Simulation summary

PBEsol gives ordered Ta$_{0.5}$Nb$_{0.5}$N (Pmm2) an elastic-constant Debye temperature T$_{D}$ of 680.2 K.

BEEF-vdW gives SrHfIrAl (F-43m) an Im(ñ) at 193 nm of 2.004.

AM05 gives SnMg$_{3}$SeTe$_{3}$ (Pmm2) a formation energy of -0.65 eV/atom.

GW (G0W0 from PBE) gives ordered AgInSe$_{0.5}$S$_{1.5}$ (C2) (under biaxial strain of +1% in the (001) plane) a calculated smallest valence-to-conduction band gap at the same k-point of 0.988 eV.

PBEsol gives CaIr2SiP (I4mm) an electrical resistivity at 300 K of 17.3 uOhm cm.

PBEsol predicts that ordered Cd$_{0.25}$Zn$_{0.75}$Se (P-4m2) has a V/N of 23.7 A^3/atom.

r²SCAN predicts that Hf$_{3}$Ru$_{2}$Ni (P4/mmm) (lattice parameters set to Hf$_{3}$Ru$_{2}$Ir values) has an avg. NN distance r$_{NN}$ of 2.801 angstrom and a mean distance between the nickel site and the 8 closest atoms of 2.782 angstrom.

PET-OMat-S (machine-learned potential) predicts that CaZn$_{3}$V$_{2}$O$_{8}$ (R-3m) has a transverse wave speed c$_{T}$ in a polycrystalline solid of 3.340 km s⁻¹ and an elastic-constant Debye temperature T$_{D}$ of 492.0 K.

MACE-MPA-0 (machine-learned potential) predicts that Hf$_{2}$PdSb$_{3}$ (P-4m2) has a V/N of 21.8 A^3/atom.

mBEEF predicts that Cs$_{3}$WO$_{3}$F$_{3}$ (R3) has an electron band mass of 3.63 m0.

r²SCAN predicts that ScGe$_{2}$TaO$_{6}$ (Amm2) has a frequency of the lowest Γ-point optical mode (negative values denote imaginary frequencies) of 88.58 cm⁻¹.

r²SCAN gives ZrTi$_{2}$N (Cmmm) a formation energy of -1.12 eV/atom.

PBEsol gives ScPt$_{2}$Zn$_{3}$ (P6/mmm) an elastic tensor component C$_{33}$ of 292.9 GPa, an elastic tensor component C$_{44}$ of 52.81 GPa, a direction-averaged ω$_{p}$ of 6.162 eV, a bare in-plane plasma frequency ω$_{p}$,ab of 5.017 eV, a c-axis unscreened plasma energy of 7.973 eV and a ρ$_{0λ}$ averaged over transport directions of 9.530 10⁻¹⁶ Ω m².

HSE06 gives HgBeS$_{2}$ (Cm) (remark: without LO-TO splitting) a highest Γ-point phonon frequency of 555 cm⁻¹.

r²SCAN predicts that Ba2Bi3 (C2/m) has a V/N of 39.4 A^3/atom. In experiments on Ba2Bi3 (Immm), the volume is 38.43 Å³/atom (293 K, diffraction).

WC gives ordered PbZnS$_{1.5}$Se$_{0.5}$ (P3m1) a V/N of 26.4 A^3/atom.

r²SCAN gives RbRuF$_{6}$ (R-3m) (remark: without LO-TO splitting) a highest Γ-point phonon frequency of 654 cm⁻¹.

rVV10 predicts that hexagonal GaTe (P6$_{3}$/mmc) (-1.2% strain applied along the [1-100] axis) has a frequency of the lowest Γ-point optical mode (negative values denote imaginary frequencies) of 16.62 cm⁻¹.

PBEsol predicts that Al$_{3}$As$_{2}$Sb (Imm2) (under biaxial strain of +3% in the (010) plane) has a frequency of the lowest Γ-point optical mode (negative values denote imaginary frequencies) of 74.66 cm⁻¹, a lattice thermal conductivity (κ$_{xx}$ + κ$_{yy}$ + κ$_{zz}$)/3 at 300 K of 32.32 W/(m K) and a κ$_{l}$,avg (300 K, no isotope scattering) of 32.83 W/(m K).

r²SCAN predicts that GaAl3PAs3 (Cm) (-0.5% biaxial strain in the (010) plane) has a longest P–neighbour distance in the first coordination sphere of 2.397 angstrom and a lattice strain Δd/d$_{0}$ of the (010) planes of 0.289 %.

PBEsol+DMFT predicts that CrFe$_{4}$Cu (F-43m) has a maximum long-time d-shell magnetic moment in the paramagnetic phase of 3.856 Bohr magnetons and a largest instantaneous d-electron local moment of 4.045 Bohr magnetons.

WC gives ordered Ga$_{0.5}$Al$_{0.5}$P (R3m) (under 6 GPa) a V/N of 19.3 A^3/atom.

HSE06 predicts that pseudocubic Si$_{3}$P$_{4}$ (P-43m) (under biaxial strain of +1.5% in the (110) plane) has a calculated band gap of 1.01 eV.

rev-vdW-DF2 predicts that gamma-InSe has a frequency of the lowest Γ-point optical mode (negative values denote imaginary frequencies) of 37.14 cm⁻¹, a lattice thermal conductivity (κ$_{xx}$ + κ$_{yy}$ + κ$_{zz}$)/3 at 300 K of 6.685 W/(m K), a lattice thermal conductivity κ$_{⊥}$ (normal to c) at 300 K of 9.322 W/(m K), a c-axis lattice thermal conductivity at 300 K of 1.411 W/(m K) and a κ$_{l}$,avg (300 K, no isotope scattering) of 6.807 W/(m K). In the lab, it shows a thermal conductivity of 0.76 W/(m K) (γ, along c), a thermal conductivity of 8.5 W/(m K) (in the basal plane, 295 K, beam-offset time-domain thermoreflectance) and a thermal conductivity of 0.76 W/(m K) (along c, 295 K, time-domain thermoreflectance).